Simulation summary

Compound  Space group  Theory  V/N [A^3/atom]  lab value
BaUTe4  #12  MACE-MPA-0 (machine-learned potential)  35.0  -
indium niobate  #15  DFT-r2SCAN  11.6  InNbO4 (P2/c): volume 11.96 Å³/atom (diffraction)
Sr2Sc2Bi2S  I4/mmm  DFT-PBEsol  28.5  -
ZrCuSn  Pnma  DFT-PBEsol  18.2  -
La2YNi2B2N3  I4/mmm  MACE-MPA-0 (machine-learned potential)  13.6  -
Ti6CuAlGa  #174  r²SCAN+SOC  16.2  -
FrLuSe2  #166  DFT-PBEsol  30.8  -
CuAgAl2S2Te2  #1  GAM  25.8  -
ordered Cd0.375Hg0.125Mg0.5S0.25Se0.75  #8  DFT-HSE06  26.8  -
CsMnInCl6  #149  DFT-HSE06  33.3  -
CsCaHClF  #47  DFT (LDA)  22.2  -
ZnPb3Si2  #224  DFT-PBEsol  26.1  -